Simulation summary

Q: What does LDA give for fcc Ag?
A: The density of states N(E) averaged over approximately EF ± 0.2 eV is 0.259 states/eV per atom, the isotropic shear modulus μ (Hill approximation) is 36.82 GPa, the Hill Young's modulus EH is 101.3 GPa, the single-crystal elastic constant C11 is 161.3 GPa, the single-crystal elastic constant C12 is 122.8 GPa and the single-crystal elastic constant C44 is 56.68 GPa.
When Ag (Fm-3m) is measured, the shear modulus is 27 GPa (isotropic), the Young's modulus is 82.7 GPa (isotropic), the C11 is 122.2 GPa, the C12 is 97.3 GPa and the C44 is 46.12 GPa (300 K, adiabatic).

Q: What does MS2 give for CoNbO4 (Cmmm) (P = 10 GPa)?
A: The density of states N(E) averaged over approximately EF ± 0.2 eV is 0.097 states/eV per atom.

Task: estimate the AM05 result for Zr2CTe (P63/mmc).
Answer: density of states N(E) averaged over approximately EF ± 0.2 eV 0.246 states/eV per atom

Task: estimate the WC result for MnCo (Pm-3m).
Answer: density of states N(E) averaged over approximately EF ± 0.2 eV 0.894 states/eV per atom, Fermi-surface average of vF 3.166 10⁵ m/s, spin polarization near the Fermi level 80.91 % and largest local spin magnetic moment μ_spin 2.685 μB

Task: estimate the WC result for CuIn (R-3m).
Answer: density of states N(E) averaged over approximately EF ± 0.2 eV 0.407 states/eV per atom and Fermi-surface average of vF 10.94 10⁵ m/s

Task: estimate the PBE result for C2Y (I4/mmm).
Answer: density of states N(E) averaged over approximately EF ± 0.2 eV 0.429 states/eV per atom, Fermi-surface average of vF 5.650 10⁵ m/s, free-carrier plasma energy averaged over all directions 6.582 eV, Drude plasma frequency for light polarized in the basal plane 7.861 eV, c-axis Drude plasma frequency 2.524 eV and ρ0λ averaged over transport directions 8.294 10⁻¹⁶ Ω m²

Task: estimate the LDA result for PbSnBi2 (P3m1).
Answer: density of states N(E) averaged over approximately EF ± 0.2 eV 0.296 states/eV per atom

Q: What does r2SCAN give for ordered In0.5Al0.5Sb (Cm) (+1% (100) biaxial strain)?
A: The density of states N(E) averaged over approximately EF ± 0.2 eV is 0.411 states/eV per atom.

Task: estimate the r²SCAN+rVV10 result for Bi2Ni3Sn2 (Cm) (+3% uniaxial deformation along [100], cell otherwise fixed).
Answer: density of states N(E) averaged over approximately EF ± 0.2 eV 0.435 states/eV per atom

Task: estimate the r2SCAN result for Al3Ti2 (R-3m) (remark: doubtful).
Answer: density of states N(E) averaged over approximately EF ± 0.2 eV 0.650 states/eV per atom

Task: estimate the PBEsol result for CdSnSSe (P4/mmm) (at 4 GPa).
Answer: density of states N(E) averaged over approximately EF ± 0.2 eV 0.187 states/eV per atom and Fermi-surface average of vF 7.528 10⁵ m/s

Q: What does r2SCAN give for IrPdSi4Ti2 (Pm) (+3% equibiaxial strain in (001), other strain components zero)?
A: The density of states N(E) averaged over approximately EF ± 0.2 eV is 0.529 states/eV per atom and the mean in-plane normal stress in the tension-positive convention is 7.635 GPa.

Task: estimate the r2SCAN result for NiAs-type AsTi (+1.6% (0001) biaxial strain).
Answer: density of states N(E) averaged over approximately EF ± 0.2 eV 0.740 states/eV per atom, Fermi-surface average of vF 3.097 10⁵ m/s, energy relative to the unstrained structure 4.382 meV atom⁻¹ and mean in-plane normal stress in the tension-positive convention 2.530 GPa

Task: estimate the PBEsol result for Ti (P6/mmm) (at 3 GPa).
Answer: density of states N(E) averaged over approximately EF ± 0.2 eV 0.967 states/eV per atom

Q: What does r2SCAN give for AgAu2In (P-6m2)?
A: The density of states N(E) averaged over approximately EF ± 0.2 eV is 0.272 states/eV per atom and the Fermi-surface average of vF is 10.88 10⁵ m/s.

Q: What does PBE give for CuO6Sn2Zn (R3) (using the CdZnSn2O6 cell parameters)?
A: The density of states N(E) averaged over approximately EF ± 0.2 eV is 0.432 states/eV per atom, the spin polarization near the Fermi level is -99.90 % and the largest local spin magnetic moment μ_spin is 0.604 μB.

Task: estimate the SCAN result for B1 CTi (P = 7.5 GPa).
Answer: density of states N(E) averaged over approximately EF ± 0.2 eV 0.128 states/eV per atom, free-carrier plasma energy averaged over all directions 3.878 eV and ρ0λ averaged over transport directions 22.89 10⁻¹⁶ Ω m²

Q: What does LAK give for CeCuO4Sr (I4mm) (P = 15 GPa) (remark: doubtful)?
A: The density of states N(E) averaged over approximately EF ± 0.2 eV is 0.477 states/eV per atom.

Task: estimate the revPBE result for CoNiPt2 (Pmmm) (+3% equibiaxial strain in (100), other strain components zero).
Answer: density of states N(E) averaged over approximately EF ± 0.2 eV 1.171 states/eV per atom, Fermi-surface average of vF 3.100 10⁵ m/s, spin polarization near the Fermi level -61.83 % and largest local spin magnetic moment μ_spin 2.003 μB

Task: estimate the PBEsol result for NiSi2Zr (Pmn2_1) (-0.75% (100) biaxial strain).
Answer: density of states N(E) averaged over approximately EF ± 0.2 eV 0.281 states/eV per atom, energy relative to the unstrained structure 1.241 meV atom⁻¹ and mean in-plane normal stress in the tension-positive convention -1.933 GPa

Task: estimate the LDA result for AsGeLaPt2 (Pmm2).
Answer: density of states N(E) averaged over approximately EF ± 0.2 eV 0.515 states/eV per atom

Task: estimate the PBEsol result for GaSi (Fm-3m).
Answer: density of states N(E) averaged over approximately EF ± 0.2 eV 0.416 states/eV per atom, Fermi-surface average of vF 13.67 10⁵ m/s and energy difference ΔE with respect to the I-4m2 phase 49.62 meV atom⁻¹

Q: What does PBE+D3(BJ) give for HfReS2Se2 (P3m1)?
A: The density of states N(E) averaged over approximately EF ± 0.2 eV is 0.535 states/eV per atom.

Task: estimate the LDA result for MgLu2Al (Fm-3m).
Answer: density of states N(E) averaged over approximately EF ± 0.2 eV 0.589 states/eV per atom and Fermi-surface average of vF 3.910 10⁵ m/s

Task: estimate the PBEsol result for CaCu5-type Co5La.
Answer: density of states N(E) averaged over approximately EF ± 0.2 eV 1.586 states/eV per atom, spin polarization near the Fermi level -79.66 % and largest local spin magnetic moment μ_spin 1.450 μB
Experiment gives Co5La (P6/mmm) an ordered moment of 1.6 μB (for Co, 293 K, time-of-flight neutron powder diffraction).

Task: estimate the WC result for GeIr2Mg (Fm-3m).
Answer: density of states N(E) averaged over approximately EF ± 0.2 eV 0.317 states/eV per atom and Fermi-surface average of vF 3.129 10⁵ m/s

Q: What does r2SCAN give for a sheet of WMoTe4?
A: The density of states N(E) averaged over approximately EF ± 0.2 eV is 0.159 states/eV per atom.

Q: What does PBEsol give for orthorhombic NiGe (Pnma) (+3% shear strain between [001] and [100])?
A: The density of states N(E) averaged over approximately EF ± 0.2 eV is 0.301 states/eV per atom, the energy relative to the unstrained structure is 4.400 meV atom⁻¹ and the τ is 3.531 GPa.

Q: What does PBE give for BiFe2O6Sb (Cm) (remark: doubtful)?
A: The density of states N(E) averaged over approximately EF ± 0.2 eV is 0.118 states/eV per atom and the spin polarization near the Fermi level is -12.63 %.

Q: What does PBE give for BaCPd2S (P4mm)?
A: The density of states N(E) averaged over approximately EF ± 0.2 eV is 0.336 states/eV per atom.

Q: What does r²SCAN+rVV10 give for InGa2PBi2 (I-4m2) (-3% biaxial strain in the (001) plane) (remark: doubtful: the average over energy may be far from the value at the Fermi level itself, and can even change the other way)?
A: The density of states N(E) averaged over approximately EF ± 0.2 eV is 0.138 states/eV per atom.

Q: What does RPBE give for ordered Ga0.25Al0.75As (P-3m1) (-3.6% (11-20) biaxial strain)?
A: The density of states N(E) averaged over approximately EF ± 0.2 eV is 0.277 states/eV per atom.